Computed values

- Ti2Pt intermetallic (I4/mmm, tetragonal): r2SCAN meta-GGA mean atomic volume 15.9 Å³ per atom
- dhcp Pd, +1.6% uniaxial deformation along [11-20]: DFT (PBEsol) mean atomic volume 14.6 Å³ per atom; vs experimental value: unstrained Pd (Fm-3m): volume = 14.71 Å³/atom (diffraction)
- TaVB4 (P6/mmm), 1 + 1 superlattice: rSCAN mean atomic volume 8.5 Å³ per atom
- potassium phosphide K3P (P63/mmc, hexagonal): PET-OMAD-S (machine-learned potential) mean atomic volume 34.1 Å³ per atom
- Al3Ga2P4As (Imm2, orthorhombic), P = 8 GPa: GFN1-xTB (tight binding) mean atomic volume 19.9 Å³ per atom
- NbOCl2Br (C2/m, monoclinic), P = 4 GPa: PET-OMat-S+D3(BJ) (machine-learned potential) mean atomic volume 20.9 Å³ per atom
- Zr6InGa (Pm-3): rev-vdW-DF2 mean atomic volume 21.3 Å³ per atom
- Be4Te3Se (Amm2), +1% biaxial strain in the (010) plane: AM05 mean atomic volume 22.2 Å³ per atom
- CaTlAlS4 (Cmcm): DFT (PBEsol) mean atomic volume 24.1 Å³ per atom
- InSrB2O6 (R-3, rhombohedral): OFR2 mean atomic volume 12.5 Å³ per atom
- tantalum niobium titanium nitride TaNb2Ti2N5 (P3m1, trigonal): BEEF-vdW mean atomic volume 10.6 Å³ per atom
- SbSBr (C2/m, monoclinic), P = 4 GPa: MACE-MPA-0+D3(BJ) (machine-learned potential) mean atomic volume 24.2 Å³ per atom; vs experimental value: SbSBr (Pnma) at ambient pressure: volume = 26.18 Å³/atom (diffraction)